[PBE] tetragonal ordered SrTi0.5Zr0.5O3 in P4/mmm, #123 (remark: doubtful): hole effective mass mh* harmonically averaged over directions = 1.315 m₀
[PBE] tetragonal Li2O6PTa in P4/m, #83, under 2 GPa pressure: atomic volume = 9.6 A^3/atom
[PET-OMat-S (machine-learned potential)] Ba2CuTeSe6 in I4/m, at 0.5 GPa: atomic volume = 29.0 A^3/atom
[r2SCAN] cubic Mg2O4Ti in Fd-3m, #227, under 10 GPa pressure: atomic volume = 10.0 A^3/atom
[PET-OMAD-S (machine-learned potential)] Nb3Rh in Pm-3n, +1.5% uniaxial strain along [110]: strain energy Es = 2.016 meV/atom, applied uniaxial stress (σ > 0 for tension) = 2.579 GPa
[GFN1-xTB (tight binding)] monoclinic AlGa2P3 in Cm, #8: atomic volume = 22.1 A^3/atom
[MACE-MPA-0 (machine-learned potential)] Zn2SeTe in P3m1: c44 = 18.30 GPa, Poisson's ratio (Voigt–Reuss–Hill average) = 0.306, polycrystalline longitudinal sound velocity = 3.847 km s⁻¹, isotropic aggregate VS = 2.035 km s⁻¹, Debye temperature (elastic) = 226.5 K
[SevenNet-l3i5 (machine-learned potential)] PrBi2O4I in P4/mmm, -0.5% uniaxial strain along [100]: atomic volume = 19.9 A^3/atom [measured: unstrained PrBi2O4I (P4/mmm): volume = 18.94 Å³/atom (diffraction)]
[PBE+D3(BJ)] trigonal CdCu2O4Sn in P-3m1, #164, under 5 GPa pressure: calculated bandgap = 0.00 eV
[PBE] tetragonal Ga2NP in P-4m2, #115, under uniaxial strain of -1.2% in the [100] direction: strain energy Es = 1.242 meV/atom, applied uniaxial stress (σ > 0 for tension) = -2.112 GPa
[PBE+D3(BJ)] monoclinic AgCl4In in C2/m, #12: atomic volume = 25.1 A^3/atom
[PBEsol] tetragonal La2MgO4 in I4/mmm, #139, (001) plane strained biaxially by +1.6%: calculated minimum direct band gap = 2.641 eV
[PBEsol] tetragonal Ag2As3CsIn2 in P-4m2, #115, (001) plane strained biaxially by -0.75%: strain energy Es = 0.631 meV/atom, mean in-plane stress σ∥ (positive = tensile) = -0.512 GPa
[rev-vdW-DF2] Cd2Zn3SeTe4 in R3m: calculated minimum direct band gap = 0.334 eV
[PBE] orthorhombic Al2CoNi in Pmc2_1, #26: electronic DOS in a window of about ±0.2 eV centered on the Fermi energy = 0.653 states/eV per atom
[PET-OMat-S (machine-learned potential)] AlB2Mn2 MAB phase, -2.4% axial strain along [100] at fixed cross-section: strain energy Es = 7.708 meV/atom, applied uniaxial stress (σ > 0 for tension) = -11.67 GPa
[PET-OMAD-S (machine-learned potential)] orthorhombic ordered Cd0.25Hg0.75S0.25Te0.75 in Pmm2, #25, under uniaxial strain of +0.75% in the [100] direction: atomic volume = 32.1 A^3/atom
[r2SCAN] trigonal Al3AsN2 in P3m1, #156: electronic DOS in a window of about ±0.2 eV centered on the Fermi energy = 0.162 states/eV per atom
[r2SCAN] KSbP2 in Fd-3m: electronic DOS in a window of about ±0.2 eV centered on the Fermi energy = 0.931 states/eV per atom
[PBE+D3(BJ)] orthorhombic AsCdISr in Pmm2, #25 (remark: doubtful): hole effective mass mh* harmonically averaged over directions = 2.409 m₀
[PBE+D3(BJ)] trigonal CS8Si2Sn in P3m1, #156 (remark: doubtful: it includes the strain energy of another functional's geometry): E_f = 0.20 eV/atom
[GW (G₀W₀@LDA)] tetragonal ordered Hf0.5Zr0.5O2 in P-4m2, #115, (001) plane strained biaxially by -1.6%: calculated minimum direct band gap = 6.261 eV
[LDA] MgZn2S3 in Cc: atomic volume = 19.7 A^3/atom
[SCAN] Al6SSe5, freestanding sheet: ionization energy = 6.08 eV
[PBE] tetragonal BiHf2KO6 in I-42m, #121 (remark: doubtful: it includes the strain energy of another functional's geometry): E_f = -2.66 eV/atom
[PBE] SnTe2, sheet: avg. NN distance rNN = 2.978 angstrom, thickness t measured between outermost atomic centres = 3.569 angstrom, lattice parameter a = 4.129 angstrom, average nearest-neighbor distance at the 3-coordinate Te site = 2.978 angstrom
[PBE0@PBE] Na2In2S3 in C2/m, +0.8% biaxial strain in the (010) plane: calculated bandgap = 2.77 eV
[PBE+U] hexagonal Li2O8TeV3 in P6_3mc, #186: total magnetic moment per atom = 0.00 μB/atom
[GFN1-xTB (tight binding)] tetragonal CGeSi2 in P-4m2, #115, (001) plane strained biaxially by -2%: electronic DOS in a window of about ±0.2 eV centered on the Fermi energy = 0.145 states/eV per atom, strain energy Es = 8.854 meV/atom, mean in-plane stress σ∥ (positive = tensile) = -4.283 GPa
[HSE06@PBE] ilmenite BiNaO3: calculated bandgap = 2.40 eV [measured: band gap = 2.6 eV]
[rigid-ion Morse (force field)] SrSnO3 in Pm-3m, at 20 GPa: atomic volume = 12.2 A^3/atom [measured: SrSnO3 (Pnma) at ambient pressure: volume = 13.13 Å³/atom (diffraction)]
[MACE-MPA-0 (machine-learned potential)] monoclinic Mo2S8SnTi in C2/m, #12, under uniaxial strain of +1.5% in the [100] direction: atomic volume = 20.8 A^3/atom